DFT results

[r²SCAN] monoclinic Fe5Ga (C2/m, #12): cell length a = 3.982 Å, lattice parameter b = 11.91 Å, c = 3.065 Å
[LDA (VWN)] tetragonal CaRu2As2(100) (I4/mmm, #139), t_film = 8.3 Å (remark: doubtful: it includes the strain energy of another functional's geometry): γ_surf = 1.76 J m-2
[GGA-PBEsol] Pd6AuSn12 (R-3), neutral Sn vacancy (4-fold site), 38-atom cell: near-Fermi-level density of states (DOS, window half-width ≈ 0.4 eV) = 0.450 states/eV per atom
[HSE] tetragonal MgGeP2 (I-42d, #122), Bi incorporated on the P sublattice (Bi(P)), 5% Bi doping: theoretical largest spacing between adjacent energy levels near the Fermi level = 1.884 eV, theoretical occupied-unoccupied gap = 1.884 eV; vs experiment: undoped MgGeP2 (sphalerite, F-43m): band gap = 2.0 eV
[HSE] CuBSe2 (Pna21), (010) surface, 7.3 Å film: theoretical minimum direct energy gap = 2.750 eV
[r²SCAN] rhombohedral CaY2Al9 (R-3m, #166), Sr incorporated on the Y sublattice (Sr(Y)), 1 of 8 replaced: near-Fermi-level density of states (DOS, window half-width ≈ 0.4 eV) = 0.424 states/eV per atom
[r²SCAN] tetragonal Pb4Se3Te (I4/mmm, #139), neutral Se-on-Te antisite defect (Se(Te)), 32 atoms/cell: average nearest-neighbor outward relaxation at the defect site = -0.076 Å, maximum host-atom displacement = 0.076 Å
[PBEsol+D3] Sr2AsI (R-3m), (11-20) surface, 4.6 Å film (remark: doubtful: it includes the strain energy of another functional's geometry): γ_surf = 0.70 J m-2
[GGA-PBEsol] trigonal ZrNb2WN4 (P3m1, #156): bulk modulus B0 = 328 GPa
[GGA-PBEsol] Ti2V2CrC5 (R3m), neutral C vacancy (next to 3 Cr and 3 V), 40-atom cell (remark: doubtful: the cells may differ in a second way, such as a distortion that only some of them made, so their differences needn't come from the stated change): near-Fermi-level density of states (DOS, window half-width ≈ 0.4 eV) = 0.422 states/eV per atom, spin polarization near the Fermi level = 7.75 %, total spin magnetic moment of the cell = 0.752 μ_B
[HSE] rhombohedral Sr3Ca5(11-20) (R-3m, #166), t_film = 6.0 Å: theoretical bandgap = 0.00 eV
[r2SCAN+D3(BJ)] trigonal NbSn2S6 (P-31m, #162): enthalpy of formation = -0.76 eV per atom
[HSE] MgCN2 (R-3m): cell length a = 3.276 Å, c = 14.09 Å; vs experiment: a = 3.273, c = 14.128 Å (powder X-ray diffraction)
[HSE] Ir2Rh3 (P21/m), (010) surface, 7.6 Å film: vacuum work function = 5.44 eV
[HSE] monoclinic Au4Ag5In(100) (C2/m, #12), t_film = 21.7 Å (remark: doubtful: it includes the strain energy of another functional's geometry): γ_surf = 0.96 J m-2
[r²SCAN] monoclinic Ge15Si (Cm, #8): cell length a = 27.11 Å, lattice parameter b = 3.994 Å, c = 6.902 Å
[r2SCAN+D3(BJ)] rhombohedral Zr3VS8 (R-3m, #166): enthalpy of formation = -1.62 eV per atom
[PET-OMat-S (machine-learned potential)] Co4Fe4PdPt3Ni4 (C2/m): G_VRH = 90.82 GPa, Hill-averaged Young's modulus = 230.4 GPa, ω_max(Γ) of the simulation cell = 270.5 1/cm, excess enthalpy over a mechanical mixture of P2/m CoFePdNi and P2/m CoFePtNi = -0.317 meV/atom, Poisson's ratio (Voigt–Reuss–Hill average) = 0.269, longitudinal sound speed in the polycrystalline material = 4.993 km s⁻¹
[GGA-PBEsol] Ti3SiCN (P-3m1), neutral C vacancy, 48-atom cell: near-Fermi-level density of states (DOS, window half-width ≈ 0.4 eV) = 0.392 states/eV per atom
[HSE] tetragonal Co2AlSi(110) (P4/mmm, #123), t_film = 11.4 Å: near-Fermi-level density of states (DOS, window half-width ≈ 0.2 eV) = 0.272 states/eV per atom
[HSE] cubic Nb6MoSn (Pm-3, #200), neutral Nb-on-Mo antisite defect (Nb(Mo)), 32-site supercell, all Δμ = 0 relative to the elemental phases (remark: doubtful: it includes the strain energy of another functional's geometry): formation enthalpy = -0.06 eV
[r²SCAN] Ta4ZnGaC2 (P-6m2), (11-20) surface, 4.6 Å film: γ_surf = 2.68 J m-2
[r2SCAN+rVV10] triclinic Ba3Hf3As2P4 (P-1, #2): enthalpy of formation = -1.32 eV per atom
[LDA] tetragonal K2HgGeSe4(100) (I-42m, #121), t_film = 15.9 Å: ionization potential (IP) = 5.67 eV